{"compound": "orthorhombic SrLaKSSe2", "space_group": "Cmcm", "method": "HISS+SOC", "calculated minimum direct band gap [eV]": 3.402}
{"compound": "triclinic Ag2InScSe3S", "space_group": "P1", "method": "HSE06 hybrid DFT", "calculated minimum direct band gap [eV]": 2.335}
{"compound": "rhombohedral CsRb2InI6", "space_group": "R3", "method": "DFT (PBEsol)", "calculated minimum direct band gap [eV]": 2.047}
{"compound": "monoclinic CsSnFBr2", "space_group": "P21/m", "system": "at 3 gigapascals", "method": "HSE03+SOC", "calculated minimum direct band gap [eV]": 3.413}
{"compound": "Hf4N4At3Br", "space_group": "Fmm2", "method": "DD-PBE0", "calculated minimum direct band gap [eV]": 2.272}
{"compound": "rhombohedral Ag2PbGeCl6", "space_group": "R3", "method": "evGW@r2SCAN", "calculated minimum direct band gap [eV]": 5.741}
{"compound": "tetragonal Cs2MgPbTe4", "space_group": "I-42m", "method": "rMS-RPBEl", "calculated minimum direct band gap [eV]": 1.084}
{"compound": "orthorhombic CsAlH2", "space_group": "Cmcm", "method": "TASK", "calculated minimum direct band gap [eV]": 1.664}
{"compound": "BS", "space_group": "Fmm2", "system": "on the lattice of BSe", "method": "rVV10", "calculated minimum direct band gap [eV]": 2.543}
{"compound": "monoclinic ordered Ba0.25Sr0.5Ca0.25Se", "space_group": "P2/m", "system": "ε_[100] = -2%, uniaxial", "method": "DD-RSH-CAM", "calculated minimum direct band gap [eV]": 3.523}
{"compound": "Zn2Si2PAs3", "space_group": "C2", "system": "+3% biaxial strain in the (001) plane, other dimensions held", "method": "HSE06 hybrid DFT", "calculated minimum direct band gap [eV]": 1.847}
{"compound": "rhombohedral ordered Cd0.625Mg0.375Se0.5Te0.5", "space_group": "R3m", "method": "HSEsol", "calculated minimum direct band gap [eV]": 1.217}
{"compound": "Cd7S3SeTe3", "space_group": "R3m", "method": "HSE06 hybrid DFT", "calculated minimum direct band gap [eV]": 0.756, "hole effective mass mh* harmonically averaged over directions [mₑ]": 0.312}
{"compound": "chalcopyrite CuInSe2", "space_group": "I-42d", "system": "-1.6% uniaxial strain along [110]", "method": "r2SCAN0", "calculated minimum direct band gap [eV]": 1.569, "expt.": "unstrained CuInSe2 (chalcopyrite, I-42d): band gap = 1.05 eV (direct)"}
{"compound": "Sb2S2Se", "space_group": "R-3m", "system": "at 4.5 GPa", "method": "DFT-LDA", "remark": "doubtful: the gap is so narrow that the bands may be crossed or inverted", "calculated minimum direct band gap [eV]": 0.022, "expt.": "Sb2S2Se (alloy, Pnma): band gap = 1.42 eV (film, optical transmission)"}
{"compound": "rhombohedral Li3MoO3F3", "space_group": "R3", "system": "-2% biaxial strain parallel to (0001)", "method": "mTASK", "calculated minimum direct band gap [eV]": 5.307}